Simulation summary

AlCrVO7 (P-1) by r²SCAN -> cell volume per atom 13 Å³/atom
tetragonal Zr3Si2 (P4/mbm, No. 127) by r²SCAN -> cell volume per atom 19 Å³/atom
trigonal Mg3As2 by r²SCAN -> cell volume per atom 21 Å³/atom; vs measured: Mg3As2 (Pn-3m): volume 22.70 Å³/atom (diffraction)
orthorhombic LaMoO3 (Pnma, No. 62) by r²SCAN+U -> cell volume per atom 13 Å³/atom